[r2SCAN meta-GGA] CaCrO3 (Pnma): mean atomic volume = 10.4 Å³/atom
[r2SCAN meta-GGA] rock-salt InAs (Fm-3m): magnetic moment = 0.00 μ_B/atom
[r2SCAN+rVV10] MgNi2Sn (Fm-3m): mean atomic volume = 14.1 Å³/atom [experiment: volume 14.17 Å³/atom (diffraction)]
[HSE06 hybrid DFT] KBe4P3 (P4/mmm): E_form = -0.46 eV/atom
[r2SCAN meta-GGA] Sr3Pd2P3(20-21) slab (P-62m): surface energy per unit area = 0.86 J m-2
[DFT-LDA] MoCr3(112) slab (Cmcm), ISPIN = 1: work function = 4.51 eV
[r2SCAN meta-GGA] ordered Mg0.75Zn0.25O(310) slab (Pm-3m): surface energy per unit area = 1.48 J m-2
[r2SCAN meta-GGA] CaLaAuSi3 (Fmmm): magnetic moment = 0.00 μ_B/atom